Simulation summary

According to GW (G0W0 from PBE), Pb2TiHfO6 [Amm2] has a calculated band gap of 2.72 eV.
At the DFT-PBE level, CaMg₃ [I4/mmm] (with the lattice vectors of CaAg₃) shows a calculated band gap of 0.00 eV.
According to DFT-PBEsol, L12 PtNi₃ (with the lattice vectors of PtCu₃) has a mean NN distance of 2.593 angstrom and an avg. NN distance at the Ni site (12 neighbors) of 2.593 angstrom.
At the DFT-PBE level, Mn₂CoNiSb₂ [R3m] (under biaxial strain of +0.8% in the (11-20) plane) (remark: doubtful: the average over energy may be far from the value at the Fermi level itself, and can even change the other way) shows a DOS within ~0.2 eV of EF of 0.413 states/eV per atom and a degree of spin polarisation around EF of 80.00 %.
According to DFT-PBE, a sheet of AlVSe4 (+0.75% biaxial strain in its plane) has an E_strain of 0.837 meV atom⁻¹ and a mean in-plane stress (σxx + σyy)/2 (negative in compression) of 0.585 N/m.
At the PBE+U level, Mn5In3O14 [P31m] shows an E_f of -1.47 eV/atom.
According to SevenNet-0 (machine-learned potential), Ru₃Co₂Ga₅ [R-3m] (under biaxial strain of +1.5% in the (0001) plane) has a mean atomic volume of 13.5 Å³/atom.
According to DFT-PBE, CoNiCu₂ [Pmm2] (under uniaxial strain of +0.5% in the [001] direction) has a first-shell Co bond distance (max.) of 2.563 angstrom and a mean lateral strain ε_lat of -0.147 %.
At the DFT-PBEsol level, B2 FeRh [Pm-3m] (under biaxial strain of -4.5% in the (001) plane) shows a D_calc of 10.22 g/cc, a mean NN distance of 2.568 angstrom, a minimum first-shell distance around Rh of 2.568 angstrom, a first-shell Rh bond distance (max.) of 2.568 angstrom and a strain perpendicular to the (001) plane of 8.570 %.
At the r2SCAN+rVV10 level, a sheet of TaTeSe shows a DOS within ~0.2 eV of EF of 0.837 states/eV per atom.
At the MACE-MPA-0 (machine-learned potential) level, Ag₂TiWS₆ [R3] shows a lowest Γ-point phonon frequency excluding acoustic modes (imaginary reported as negative) of 39.37 1/cm.
At the DFT-PBEsol level, B2 PdAl [Pm-3m] (remark: doubtful) shows a DOS within ~0.2 eV of EF of 0.471 states/eV per atom and an average band velocity magnitude at EF of 5.858 10⁵ m/s.
According to DFT-PBE, Ta3NbFe2C [Fd-3m] has a largest single-site spin moment (m_max) of 1.620 μ_B.
At the HSE06@PBE level, γ-Si₃N₄ [Fd-3m] shows a calculated direct band gap of 4.690 eV. Experiment gives it a band gap of 5.05 eV.
At the GFN1-xTB (tight binding) level, ZrS₂ [P2₁/c] (under biaxial strain of +1.2% in the (001) plane) shows a calculated band gap of 0.80 eV. Experimentally, unstrained ZrS2 (P-3m1) has a band gap of 1.82 eV.
At the WC level, simple cubic Bi [Pm-3m] shows a DOS within ~0.2 eV of EF of 0.536 states/eV per atom and an average band velocity magnitude at EF of 17.15 10⁵ m/s.